First-principles data

With r2SCAN, we obtain for wurtzite AlN with Zn on 8.33% of the cation sites and Ti on 8.33% of the cation sites ((0001) film at -2% biaxial strain, one quasi-random Al40Zn4Ti4N48 cell) (remark: not checked against measurements) an a of 3.078 angstrom and a c of 5.062 angstrom. With LDA, we obtain for rutile-structured TiO₂ ((100) film strained 50% of the way to the lattice of RuO2, space group Pnn2, the ideal rutile cell's axes) (remark: not checked against measurements) a lattice constant a of 4.526 angstrom, a cell length b of 4.491 angstrom, a lattice constant c of 2.998 angstrom and a V_cell/Z of 30.47 Å^3. With r2SCAN+rVV10, we obtain for Zn/Zr co-doped zinc-blende GaN (4.17% Zn and 4.17% Zr, as fractions of cation sites) (zero external stress, random alloy modelled by one Ga₄₄Zn₂Zr₂N₄₈ SQS) (remark: not checked against measurements) an a of 4.515 angstrom. With PBEsol, we obtain for zinc blende AlN with Zn on 25% of the cation sites and Ta on 12.5% of the cation sites (stress-free, one quasi-random Al30Zn12Ta6N48 cell) (remark: not checked against measurements) an a of 4.482 angstrom. Calculations on ZB Al₀.₇₅Sc₀.₂₅N:Zn (Zn on 6.25% of cation sites, compensating V_N on 2.08% of N sites) (zero external stress, random alloy modelled by one Al₃₃Sc₁₂Zn₃N₄₇ SQS) with LDA (remark: not checked against measurements) yield an a of 4.464 angstrom. Calculations on wurtzite AlN with Mg on 8.33% of the cation sites and Si on 8.33% of the cation sites ((0001) film at -2% biaxial strain, one quasi-random Al40Mg4Si4N48 cell) with PBEsol (remark: not checked against measurements) yield an a of 3.056 angstrom and a c of 5.053 angstrom. Calculations on the polar o-phase of Hf₀.₅Zr₀.₅O₂ (Pca2₁) ((101) film, +2% biaxial strain, one Hf₁₆Zr₁₆O₆₄ SQS) with PBEsol (remark: not checked against measurements) yield an a of 5.250 angstrom, a b-axis length of 5.135 angstrom and a c of 5.064 angstrom. Calculations on cation–anion codoped Pca2₁ ZrO₂ (Y on 3.12% of cation sites, F on 1.56% of anion sites) (zero external stress, random alloy modelled by one Zr₃₁YO₆₃F SQS) with LDA (remark: not checked against measurements) yield an a of 5.220 angstrom, a b-axis length of 5.025 angstrom and a c of 5.043 angstrom. Calculations on magnesium- and niobium-codoped wurtzite GaN, with 8.33% and 4.17% of cation sites occupied, respectively (zero external stress, random alloy modelled by one Ga₄₂Mg₄Nb₂N₄₈ SQS) with LDA (remark: not checked against measurements) yield an a of 3.179 angstrom and a c of 5.156 angstrom. With r2SCAN+rVV10, we obtain for Al₀.₇₅Sc₀.₂₅N, layered hexagonal, buckling suppressed by constraint, Hf dopant on 6.25% and compensating V_cation on 2.08% of cation sites (zero external stress, random alloy modelled by one Al₃₂Sc₁₂Hf₃N₄₈ SQS) (remark: not checked against measurements) an a of 3.424 angstrom and a c of 4.299 angstrom. Calculations on Mg-doped polar orthorhombic Hf₀.₅Zr₀.₅O₂ (Pca2₁) with Mg on 3.12% of cation sites and charge-compensating vacancies on 1.56% of O sites ((111) film, -1% biaxial strain, one Zr₁₆Hf₁₅MgO₆₃ SQS) with PBEsol (remark: not checked against measurements) yield an a of 5.212 angstrom, a b-axis length of 5.024 angstrom and a c of 5.050 angstrom. Calculations on magnesium- and tantalum-codoped wurtzite AlN, with 25% and 12.5% of cation sites occupied, respectively ((0001) film, +2% biaxial strain, one Al₃₀Mg₁₂Ta₆N₄₈ SQS) with PBEsol (remark: not checked against measurements) yield an a of 3.291 angstrom and a c of 4.930 angstrom. With r2SCAN, we obtain for H-phase Ti₂AlN a lattice constant a of 2.9768 angstrom and a lattice constant c of 13.6203 angstrom. Experimentally, it has a = 2.999, c = 13.65 Å. With r2SCAN, we obtain for gadolinium-doped AlN, hexagonal BN-like polymorph with planarity enforced, 16.7% cation-site doping (Al₄₀Gd₈N₄₈ SQS supercell, one configuration, coherent with wurtzite (0001) at -2% biaxial strain) (remark: not checked against measurements) an a of 3.168 angstrom and a c of 5.298 angstrom. Calculations on Pca2₁ ZrO₂ with 6.25% Y on cation sites and compensating vacancies on 1.56% of O sites, dopants filling adjacent cation planes perpendicular to the b axis in turn (Zr₃₀Y₂O₆₃ periodic cell, no epitaxial constraint, relaxed lattice) with r2SCAN yield an a of 5.298 angstrom, a b-axis length of 5.088 angstrom and a c of 5.123 angstrom. Calculations on lanthanum-doped Al₀.₆₇Sc₀.₃₃N, hexagonal BN-like polymorph with planarity enforced, 8.33% cation-site doping (Al₂₈Sc₁₆La₄N₄₈ SQS supercell, one configuration, coherent with wurtzite (0001) at +1% biaxial strain) with PBEsol (remark: not checked against measurements) yield an a of 3.367 angstrom and a c of 4.599 angstrom. With r2SCAN+rVV10, we obtain for polar orthorhombic (Pca21) ZrO2 with Yb on 12.5% of the cation sites and compensating vacancies on 3.12% of the O sites (stress-free, one quasi-random Zr28Yb4O62 cell) (remark: not checked against measurements) an a of 5.255 angstrom, a b-axis length of 5.102 angstrom and a c of 5.126 angstrom. With r2SCAN, we obtain for 2H-calcium digermanide a lattice constant a of 4.000 angstrom and a lattice constant c of 10.152 angstrom. Calculations on (Mg, Zr) co-doped layered hexagonal AlN with 16.7% Mg and 16.7% Zr on the cation sites, layers held flat (zero external stress, random alloy modelled by one Al₃₂Mg₈Zr₈N₄₈ SQS) with LDA (remark: not checked against measurements) yield an a of 3.399 angstrom and a c of 4.256 angstrom. With PBEsol, we obtain for TaN (tantalum mononitride) [P6̄m2] (structure type WC, constant isotropic pressure p = 4 GPa) a lattice constant a of 2.914 angstrom and a lattice constant c of 2.863 angstrom. Calculations on titanium-doped HfO₂ in the polar Pca2_1 phase, Ti on 9.38% of cation sites (zero external stress, random alloy modelled by one Hf₂₉Ti₃O₆₄ SQS) with PBEsol (remark: not checked against measurements) yield an a of 5.221 angstrom, a b-axis length of 4.988 angstrom and a c of 5.023 angstrom. Calculations on a 180° ferroelectric domain wall lying in the (213̄0) plane of wurtzite Al₀.₇₅₀Sc₀.₂₅₀N (IDB* with kinks 2.5 u.c. apart, migration step = shift of the existing kinks, one random sample, N = 216 sites) with r2SCAN+rVV10 yield a single-domain lattice parameter a of 3.214 angstrom and a single-domain lattice constant c of 5.028 angstrom. With PBEsol, we obtain for Sr-doped polar orthorhombic HfO₂ (Pca2₁) with Sr on 3.12% of cation sites and charge-compensating vacancies on 1.56% of O sites ((111) film, -1% biaxial strain, one Hf₃₁SrO₆₃ SQS) (remark: not checked against measurements) an a of 5.217 angstrom, a b-axis length of 5.005 angstrom and a c of 5.048 angstrom. Calculations on anion-substituted WZ GaN ([P] = 4.17% of anions) (Ga₄₈P₂N₄₆ periodic cell, no epitaxial constraint, relaxed lattice) with HSE06 (remark: not checked against measurements) yield an a of 3.212 angstrom and a c of 5.224 angstrom. Calculations on Hf-substituted perovskite SrTiO₃ (2 Hf on Ti sites per 8 formula units) (single quasirandom supercell relaxed to zero stress, Cc, pseudocubic axes ordered a ≤ b ≤ c) with r2SCAN+rVV10 (remark: not checked against measurements; functionals give different space groups) yield a lattice constant a of 3.943 angstrom, a cell length b of 3.943 angstrom, a lattice constant c of 3.959 angstrom, a V_cell/Z of 61.54 Å^3, an average bond angle at the anions bridging octahedra of 166.9 degrees and a maximum deviation of the cell angles from 90° of 0.2 degrees. With PBEsol, we obtain for wurtzite-structure AlN with 16.7% of its cation sites occupied by Sc ((0001) film, 0% biaxial strain, one Al₄₀Sc₈N₄₈ SQS) (remark: not checked against measurements) an a of 3.187 angstrom and a c of 4.996 angstrom. Calculations on rock salt AlN with Ca on 25% of the cation sites and Ta on 12.5% of the cation sites (stress-free, one quasi-random Al30Ca12Ta6N48 cell) with LDA (remark: not checked against measurements) yield an a of 4.328 angstrom. Calculations on polar orthorhombic (Pca21) Hf0.5Zr0.5O2 with Lu on 6.25% of the cation sites and compensating vacancies on 1.56% of the O sites ((111) film at 0% biaxial strain, one quasi-random Hf15Zr15Lu2O63 cell) with PBEsol (remark: not checked against measurements) yield an a of 5.242 angstrom, a b-axis length of 5.045 angstrom and a c of 5.086 angstrom. With r2SCAN+rVV10, we obtain for (Ca, Si) co-doped layered hexagonal AlN with 8.33% Ca and 8.33% Si on the cation sites, layers held flat (Al₄₀Ca₄Si₄N₄₈ SQS supercell, one configuration, coherent with wurtzite (0001) at 0% biaxial strain) (remark: not checked against measurements) an a of 3.141 angstrom and a c of 4.475 angstrom. With LDA, we obtain for Hf-substituted perovskite CaTiO₃ (3 Hf on Ti sites per 8 formula units) (one SQS supercell relaxed to zero stress, P1 symmetry, pseudocubic a ≤ b ≤ c) (remark: not checked against measurements) a lattice constant a of 3.826 angstrom, a cell length b of 3.839 angstrom, a lattice constant c of 3.841 angstrom, a V_cell/Z of 56.39 Å^3, an average bond angle at the anions bridging octahedra of 149.5 degrees and a maximum deviation of the cell angles from 90° of 1.7 degrees. With PBEsol, we obtain for (Zn, V) co-doped layered hexagonal AlN with 16.7% Zn and 8.33% V on the cation sites, layers held flat (zero external stress, random alloy modelled by one Al₃₆Zn₈V₄N₄₈ SQS) (remark: not checked against measurements) an a of 3.318 angstrom and a c of 4.231 angstrom. Calculations on polar orthorhombic (Pca21) ZrO2 (stress-free) with PBEsol yield an a of 5.257 angstrom, a b-axis length of 5.051 angstrom and a c of 5.071 angstrom.